First-principles data

When monoclinic AgHg₄O₄I [Cc, #9] is calculated with r²SCAN+rVV10, the volume is 19.7 Å³/atom.

When trigonal ordered Mg₂.₅Cd₀.₅Sb₂ [P3m1, #156] is calculated with hybrid DFT (HSE06), the volume is 26.2 Å³/atom.

We ran DFT-PBE on Er2Rh3Si [R-3m] (no spin) and found that its volume is 17.2 Å³/atom.

We ran DFT-PBE on LiReO3 [R3c] and found that its volume is 10.3 Å³/atom.

We ran DFT-PBE on monoclinic Sn(TeO₃)₂ [P2₁/c, #14] and found that its volume is 19.0 Å³/atom.

In experiments on CaPb3 (Pm-3m), the volume is 29.25 Å³/atom (diffraction). We ran DFT (r2SCAN) on cubic CaPb₃ [Pm3̄m, #221] and found that its volume is 29.7 Å³/atom.

Experimentally, BiOF (P4/nmm) has a volume of 14.57 Å³/atom (diffraction). When tetragonal BiOF (bismuthyl fluoride) [I4/m, #87] is calculated with hybrid DFT (HSE06), the volume is 22.1 Å³/atom.

We ran r²SCAN+rVV10 on K2Co(CO3)2 [C2/m] and found that its volume is 11.7 Å³/atom.

When tetragonal CsKAg₃Te₄ [I4/mmm, #139] (non-spin-polarized) is calculated with r²SCAN+rVV10, the volume is 31.4 Å³/atom.

We ran r²SCAN+rVV10 on K4Sn [Im-3m] and found that its volume is 58.7 Å³/atom.

When monoclinic KCuBr₃ [P2₁/c, #14] is calculated with r²SCAN+rVV10, the volume is 27.3 Å³/atom.

We ran r²SCAN+U on CrO(AsO4) [Cc] and found that its volume is 14.2 Å³/atom.

In experiments on ScP (Fm-3m), the volume is 18.74 Å³/atom (diffraction). When rock-salt ScP [Fm-3m] is calculated with DFT (r2SCAN), the volume is 18.8 Å³/atom.

We ran DFT (r2SCAN) on orthorhombic Ba₂La₄CuPtO₁₀ [Cmmm, #65] and found that its volume is 15.5 Å³/atom.

We ran DFT (r2SCAN) on monoclinic Cr₇Se₉Br₃ [Cm, #8] and found that its volume is 22.2 Å³/atom.

We ran DFT (r2SCAN) on K2AgCeBr6 [Fm-3m] and found that its volume is 36.8 Å³/atom.